formula; symmetry; system; observed; theory; remark; result
AcZn2VN4; I-42m; +2% uniaxial strain along [001]; -; MACE-MPA-0+D3(BJ) (machine-learned potential); -; volume 13 Å³/atom
AgCuAl2Te4; I-4, no. 82; -; -; GW (G0W0@HSE06); -; calculated smallest direct gap 2.290 eV
Sc2RuPd; P4/mmm; on the lattice of Sc2RuNi; -; WC; -; density of states within about 0.2 eV of the Fermi level 0.313 states/eV per atom
MgTe; Fm-3m; -; -; GGA-PBEsol; -; bulk modulus 50 GPa
Sr2AlNbO6; I4/m, no. 87; -; -; GGA-PBEsol; -; "elastic constant C11 326.4 GPa; elastic constant C12 85.67 GPa; elastic constant C13 120.2 GPa; elastic constant C33 310.9 GPa"
Sc2Ni2Si; Immm, no. 71; -; -; GGA-PBEsol; -; "lowest optical phonon at the zone centre (negative if imaginary) 162.8 cm⁻¹; electron-phonon coupling constant λ 0.490; electrons' mean free path at 300 K 3.437 nm"
BiNbO4; C2/c, no. 15; +1% equibiaxial strain in (001); unstrained BiNbO4 (phase not stated): density 7.297 g/cm³ (from XRD lattice parameters); HSE; -; "lattice constant a 7.217 Å; lattice constant b 11.36 Å; lattice constant c 5.120 Å; density 7.657 g/cm³; mean distance to the nearest neighbour 1.961 Å; shortest distance from Bi to its first shell of neighbours 2.387 Å"
Rb2HOCl; P21/m, no. 11; -; -; LDA; doubtful; hole mass (harmonic mean over directions) 2.872 m_e
TaCo2Al; Fm-3m; -1.5% uniaxial strain along [110]; unstrained TaCo2Al (L2_1, Fm-3m): saturation moment per atom 0.375 μB; TPSS; -; magnetic moment 0.5 μB/atom
TiNbAl; P63/mmc, no. 194; -; -; HISS; -; volume 16 Å³/atom
AgAuO2; Cmcm, no. 63; -; -; HSE; -; volume 16 Å³/atom
PtO2F2; P-1, no. 2; -; -; rVV10; -; calculated band gap 1.0 eV
PbLa2SnO6; R3, no. 146; -; -; r²SCAN; -; static dielectric constant 22
orthorhombic Cu2GeSe3; Imm2, no. 44; +0.5% equibiaxial strain in (010); unstrained Cu2GeSe3 (Cc): volume 21.48 Å³/atom (293 K, diffraction); PET-OMat-S (machine-learned potential); -; volume 22 Å³/atom
Sc3MgO; Pm-3m; -; -; r²SCAN; -; formation energy -1.3 eV/atom
Ti2W3C5; Amm2, no. 38; -; -; HSEsol+SOC; -; density of states within about 0.2 eV of the Fermi level 0.476 states/eV per atom
3R-WS2; R3m; +1.2% biaxial strain in the (0001) plane; unstrained WS2 (3R, R3m): smallest direct gap 2.06 eV (77 K, A exciton transition energy, exciton binding not added); HSE06+D3(BJ); -; calculated smallest direct gap 2.166 eV
PtNi; R-3m; +0.5% biaxial strain in the (11-20) plane; -; SevenNet-l3i5 (machine-learned potential); -; "energy relative to the unstrained cell 0.720 meV/atom; mean in-plane stress, positive in tension 1.708 GPa"
GdCuOSe; P4/nmm, no. 129; +2.25% strain along the [100] axis, no transverse cell relaxation; -; r²SCAN; without LO-TO splitting; highest zone-center phonon 491 cm-1
CoPt3Al4; R3, no. 146; -; -; r²SCAN-L; -; volume 14 Å³/atom
Nb5Ru3; P4/mmm, no. 123; -; -; MACE-MPA-0 (machine-learned potential); doubtful: the cell is unstable against strain in DFT; "elastic constant C44 48.89 GPa; Poisson's ratio (Hill average) 0.407; longitudinal speed of sound in a polycrystal 5.337 km/s; transverse speed of sound in a polycrystal 2.117 km/s; elastic Debye temperature 280.7 K"
SnGe4O9; C2; -; -; HSE; -; calculated band gap 4.7 eV
ZrZn2Ga; I4/mmm, no. 139; fixed ZrAu2Ga cell; -; r²SCAN+SOC; -; "density of states within about 0.2 eV of the Fermi level 0.516 states/eV per atom; mean Fermi velocity 5.255 10⁵ m/s"
TaVN2; P31m, no. 157; fixed TaNbN2 cell; -; HSE; doubtful; calculated smallest direct gap 0.654 eV
Na2HgCl3I; P1, no. 1; fixed Ag2HgCl3I cell; -; PBEsol+D3; -; calculated smallest direct gap 2.406 eV
hexagonal Al4SiC4; -; +3% strain along the [1-100] axis, no transverse cell relaxation; -; GGA-PBEsol; -; lowest optical phonon at the zone centre (negative if imaginary) 80.22 cm⁻¹
AgInC4N4; P-43m, no. 215; -; -; GGA-PBEsol; without LO-TO splitting; highest zone-center phonon 2254 cm-1
Li2ZnGeTe4; I-4, no. 82; -; -; GGA-PBEsol; -; "elastic constant C13 25.79 GPa; elastic constant C33 39.51 GPa; elastic constant C44 17.28 GPa; Poisson's ratio (Hill average) 0.326; longitudinal speed of sound in a polycrystal 3.071 km/s; transverse speed of sound in a polycrystal 1.560 km/s"
AgCd2AlTe4; I-42m, no. 121; -; -; LDA; -; calculated smallest direct gap 0.871 eV
In2AlGaS4; C2; -; -; GGA-PBEsol; -; formation energy -0.7 eV/atom
YRhGe3; I4mm, no. 107; -; -; MS2; -; formation energy -0.7 eV/atom
WMoRuNi; Pmmm, no. 47; -; -; PET-OMat-S (machine-learned potential); -; bulk modulus 265 GPa